First-principles data

[r2SCAN+D3(BJ)-ATM] N2RbV in Fd-3m, no. 227, P incorporated on the N sublattice (P_N), 1-in-16 replacement: calculated widest gap in the density of states around EF = 0.475 eV, calculated gap between the highest occupied and lowest unoccupied levels = 0.475 eV
[vdW-DF-C09] BaSrZnAs2 in Cmc21, neutral As vacancy (6-fold site), 30-atom cell: calculated widest gap in the density of states around EF = 0.338 eV, calculated gap between the highest occupied and lowest unoccupied levels = 0.000 eV
[HSE] ZnFePO5 in P-1, neutral O vacancy (site 2 of 5), 32-atom cell: calculated widest gap in the density of states around EF = 2.197 eV, calculated gap between the highest occupied and lowest unoccupied levels = 2.197 eV, total spin moment ms of the cell = 0.000 Bohr magnetons, maximum site-projected spin moment = 4.103 Bohr magnetons
[r²SCAN] In3AlAs4 in Pm: calculated widest gap in the density of states around EF = 0.588 eV, calculated gap between the highest occupied and lowest unoccupied levels = 0.588 eV
[r²SCAN] delafossite YCuO2 in R-3m, W substituting for Cu, 1 in 13 (remark: doubtful: the run may have ended in a false, metastable or unconverged electronic or spin state): calculated widest gap in the density of states around EF = 0.875 eV, calculated gap between the highest occupied and lowest unoccupied levels = 0.000 eV; vs measured: undoped YCuO2 (phase not stated): optical gap = 3.5 eV
[HSE] cubic Hf3N4 in I-43d: calculated widest gap in the density of states around EF = 1.959 eV, calculated gap between the highest occupied and lowest unoccupied levels = 1.959 eV; vs measured: band gap = 1.8 eV (cubic (c-Hf3N4))
[optB88-vdW] CrH6Na3 in R-3, no. 148: calculated widest gap in the density of states around EF = 2.073 eV, calculated gap between the highest occupied and lowest unoccupied levels = 2.073 eV
[HSE] BeSiP2 in I-42d, Au substituting for Be, 1 in 16: calculated widest gap in the density of states around EF = 1.522 eV, calculated gap between the highest occupied and lowest unoccupied levels = 0.000 eV
[r²SCAN] CaMgRb2Sb2 in P-4m2, no. 115, neutral vacancy on the Rb sublattice (V_Rb), 24-site supercell: calculated widest gap in the density of states around EF = 1.564 eV, calculated gap between the highest occupied and lowest unoccupied levels = 0.000 eV
[HISS] Zr3Ge2SiN8 in Imm2: calculated widest gap in the density of states around EF = 2.740 eV, calculated gap between the highest occupied and lowest unoccupied levels = 2.740 eV
[r²SCAN] YScCu2O2Se2 in P4mm: calculated widest gap in the density of states around EF = 1.387 eV, calculated gap between the highest occupied and lowest unoccupied levels = 1.387 eV
[HSE] kesterite-type Cu2Se4SnZn, Cr incorporated on the Cu sublattice (Cr_Cu) (site 1 of 2), 1-in-8 replacement: calculated widest gap in the density of states around EF = 0.251 eV, calculated gap between the highest occupied and lowest unoccupied levels = 0.161 eV, total spin moment ms of the cell = 5 Bohr magnetons, maximum site-projected spin moment = 4.057 Bohr magnetons; vs measured: undoped Cu2Se4SnZn (kesterite, I-4): band gap = 1.05 eV (300 K, direct)
[HSE] 2H-BaNiO3 in P63/mmc, Be substituting for O, 1 in 18 (remark: doubtful: the run may have ended in a false, metastable or unconverged electronic or spin state): calculated widest gap in the density of states around EF = 0.892 eV, calculated gap between the highest occupied and lowest unoccupied levels = 0.411 eV, total spin moment ms of the cell = 2 Bohr magnetons, maximum site-projected spin moment = 0.726 Bohr magnetons
[r2SCAN+rVV10] ZnN6 in P1: calculated widest gap in the density of states around EF = 3.848 eV, calculated gap between the highest occupied and lowest unoccupied levels = 3.848 eV
[DD-r2SCANH] Al4CO4 in Cmc21, no. 36: calculated widest gap in the density of states around EF = 6.628 eV, calculated gap between the highest occupied and lowest unoccupied levels = 6.628 eV
[HSE] AgMnO2 in C2/m, neutral O vacancy, 36-atom cell (remark: not the ground state): calculated widest gap in the density of states around EF = 0.892 eV, calculated gap between the highest occupied and lowest unoccupied levels = 0.892 eV, total spin moment ms of the cell = 36 Bohr magnetons, maximum site-projected spin moment = 3.615 Bohr magnetons; vs measured: undoped AgMnO2 (C2/m): band gap = 1.43 eV (powder, indirect optical transition)
[SCAN0] chalcopyrite AgGaSe2: calculated widest gap in the density of states around EF = 2.185 eV, calculated gap between the highest occupied and lowest unoccupied levels = 2.185 eV; vs measured: band gap = 1.83 eV
[GGA-PBEsol] α-PbO2-type GeO2 in Pbcn, P substituting for O, 1 in 16: calculated widest gap in the density of states around EF = 0.648 eV, calculated gap between the highest occupied and lowest unoccupied levels = 0.000 eV; vs measured: undoped GeO2 (rutile, P42/mnm): band gap = 4.68 eV (10 K, optical absorption)
[HSE] BNaO3Sr in P21/c, no. 14, neutral vacancy on the B sublattice (V_B), 48-site supercell (remark: doubtful): calculated widest gap in the density of states around EF = 2.270 eV
[HSE] AgCuCdSiS4 in I-4: calculated widest gap in the density of states around EF = 2.150 eV, calculated gap between the highest occupied and lowest unoccupied levels = 2.150 eV
[revM06] Ba3O9Y4 in R3, no. 146, La incorporated on the Ba sublattice (La_Ba) (site 3 of 3), 16.7% La-doped: calculated widest gap in the density of states around EF = 4.317 eV, calculated gap between the highest occupied and lowest unoccupied levels = 2.097 eV, total spin moment ms of the cell = 1 Bohr magnetons, maximum site-projected spin moment = 0.070 Bohr magnetons; vs measured: undoped Ba3O9Y4 (R3): band gap = 5.59 eV (powder, diffuse reflectance)
[HSE] La2LuO6Y in P21/c, no. 14, Eu incorporated on the La sublattice (Eu_La), 1-in-8 replacement: calculated widest gap in the density of states around EF = 3.315 eV, calculated gap between the highest occupied and lowest unoccupied levels = 3.050 eV, total spin moment ms of the cell = 6 Bohr magnetons, maximum site-projected spin moment = 5.956 Bohr magnetons
[HSE] AlGa7N6P2 in Cm, no. 8: calculated widest gap in the density of states around EF = 0.748 eV, calculated gap between the highest occupied and lowest unoccupied levels = 0.748 eV
[PBE0] Cd4S5Te3Zn4 in P3m1, no. 156, Se incorporated on the S sublattice (Se_S) (site 5 of 5), 1-in-15 replacement: calculated widest gap in the density of states around EF = 1.292 eV, calculated gap between the highest occupied and lowest unoccupied levels = 1.292 eV